Simulation summary

ZrSn3S8, 2D sheet by DFT-LDA → computed smallest direct gap 1.060 eV
Ga2AlN3 (I-4m2) by rSCAN → computed smallest direct gap 2.941 eV; vs experiment: Ga2AlN3 (alloy, P63mc): band gap 4.09 eV (film, photoluminescence peak)
InSbNAs (P3m1) by DFT-LDA → volume 22 Å³/atom
ZrPCl (P3m1), +2.4% biaxial strain in the (0001) plane, other dimensions held by HSE06 hybrid DFT → computed band gap 2.5 eV